Computed values

compound	space group	method	bulk modulus B [GPa]	experimental value
La2NS	R-3m	r²SCAN	103	-
orthorhombic Ru2ZnSi	Cmcm	r²SCAN	210	-
trigonal MnVAsO6	P-31c	r²SCAN+U	136	-
triclinic MgGa2TeSe3	P1	r²SCAN+rVV10	38	-
monoclinic MgMn2O4	Cc	r²SCAN+U	164	MgMn2O4 (tetragonal spinel, I41/amd): bulk modulus 156 GPa (high-pressure synchrotron powder XRD)
orthorhombic LaFe2Al8	Pbam	r²SCAN	96	-
trigonal Cr2SbTe6	P-31m	r²SCAN+rVV10	48	-
monoclinic LaAlSe2	Pm	r²SCAN	61	-
Mg6ZnMnO8	P4/mmm	r²SCAN+U	168	-
monoclinic C10H8CdN2O2S2	P2_1/c	r²SCAN+rVV10	20	-
InMoF6	Fm-3m	r²SCAN+U	100	-
monoclinic ordered BaTe0.5Se2.5	Cm	r²SCAN+rVV10	33	-